Q: What does HSE06 give for C6H16Cu2F4N2O6P2 [P21/c]?
A: The calculated band gap is 4.6 eV.

Q: What does HSE06 give for CrMoF5 [P21/c]?
A: The calculated band gap is 4.0 eV.

When AgScO2 (R-3m) is measured, the optical gap is 3.8 eV (powder, diffuse reflectance).
Task: estimate the HSE06 result for AgScO2 [P63/mmc].
Answer: calculated band gap 3.5 eV

Task: estimate the HSE06 result for Rb4PdP2Se8 [P-1].
Answer: calculated band gap 2.3 eV